Simulation summary

LDA run on GeSi3C3Sn (Pm), at 2.5 GPa finished: calculated band gap = 0.00 eV
HSE06 run on alpha-CsSnI3 (Pm-3m), -1.6% uniaxial strain along [001] finished: calculated band gap = 0.70 eV
PBE+D3 run on LuGaAl2O6 (R3), +2.4% (10-10) biaxial strain finished: calculated band gap = 3.24 eV
PBEsol run on NiFe (R-3m), +1.5% (0001) biaxial strain finished: calculated band gap = 0.00 eV
LDA run on TaWGa6 (C2/m) finished: calculated band gap = 0.00 eV
PBEsol run on Sc2InAlO6 (P-6m2), with the lattice vectors of Sc2YAlO6 finished: calculated band gap = 2.29 eV
HSE06 run on Al2InGaO6 (P-6m2) finished: calculated band gap = 3.35 eV
rev-vdW-DF2 run on MoVS4 (P-6m2), +3% (0001) biaxial strain, out-of-plane dimension fixed finished: calculated band gap = 0.00 eV
PBEsol run on AlGa3O6 (R3), -1.6% (10-10) biaxial strain finished: calculated band gap = 3.45 eV; vs experiment: Al0.5Ga1.5O3 (alloy, monoclinic beta, C2/m): band gap = 5.15 eV (film, XPS energy loss onset)
r²SCAN run on LiLaBi2 (P4/nmm), uniaxial strain ∥ [110]: +0.75% finished: calculated band gap = 0.00 eV
PBEsol run on NbWV2Ge8 (Pmmm) finished: calculated band gap = 0.00 eV
LDA run on BaZrIn6 (P4/mmm), -1% uniaxial strain along [001] finished: calculated band gap = 0.00 eV
PBE run on FeCS3 (R-3c) finished: calculated band gap = 0.00 eV
PBEsol run on Al3BN4 (P3m1) finished: calculated band gap = 4.32 eV
r2SCAN+D3(BJ)-ATM+SOC run on TaNbN (P3m1) finished: calculated band gap = 0.00 eV
HSE06 run on rubidium niobate (Amm2), with the lattice vectors of KNbO3 finished: calculated band gap = 3.23 eV
PBE0@PBE run on 14H-silicon carbide finished: calculated band gap = 3.39 eV; vs experiment: SiC (4H, P63mc): band gap = 3.2 eV (scanning tunnelling spectroscopy)
HSE06 run on KScZr2O6 (Amm2) finished: calculated band gap = 5.06 eV
HSE06@PBE run on thallium chloride (Cmcm) finished: calculated band gap = 2.90 eV; vs experiment: TlCl (cubic, Pm-3m): band gap = 3.2 eV
r2SCAN+rVV10 run on Ni4GeSi3 (Pm), uniaxial strain ∥ [001]: +0.75% finished: calculated band gap = 0.00 eV
PBEsol+D3(BJ) run on MgZnO2 (R3m) finished: calculated band gap = 1.60 eV; vs experiment: MgZnO2 (alloy, P63mc): band gap = 4.5 eV (film)
HSE06@PBE run on InAlSb2 (P-4m2), -2.25% biaxial strain in the (001) plane finished: calculated band gap = 0.95 eV
PBEsol run on Al5P3As2 (R3m), uniaxial strain ∥ [0001]: +2% finished: calculated band gap = 1.12 eV
LDA (VWN) run on 3R-MoS2 (R3m) finished: calculated band gap = 0.68 eV